First-principles data

PET-MAD-S 1.6 (machine-learned potential) run on rhombohedral Ge3N2 (R-3m) finished: mean atomic volume = 13 A^3/atom
PET-OMat-S (machine-learned potential) run on cubic YAu3 (Pm-3m) finished: mean atomic volume = 21 A^3/atom
Tersoff (force field) run on monoclinic Ge3Si5 (Cm), +2% uniaxial deformation along [100] finished: mean atomic volume = 21 A^3/atom
PET-OMAD-S (machine-learned potential) run on monoclinic YNbO4 (P21/c), -1.2% uniaxial deformation along [001] finished: mean atomic volume = 13 A^3/atom [lab value: unstrained YNbO4 (C2/c): volume 12.36 Å³/atom (diffraction)]
DFT-r2SCAN run on cubic TiPdZn2 (Fm-3m) finished: mean atomic volume = 14 A^3/atom
MACE-MPA-0 (machine-learned potential) run on TiHf2NbO8 (Cmmm), +2.4% biaxial strain in the (001) plane finished: mean atomic volume = 13 A^3/atom
DFT-PBE run on tetragonal SrCaRu2O6 (I-42m), -3% uniaxial deformation along [100] finished: mean atomic volume = 12 A^3/atom
WC run on CuPt-ordered InGaSb2 (R3m) finished: mean atomic volume = 32 A^3/atom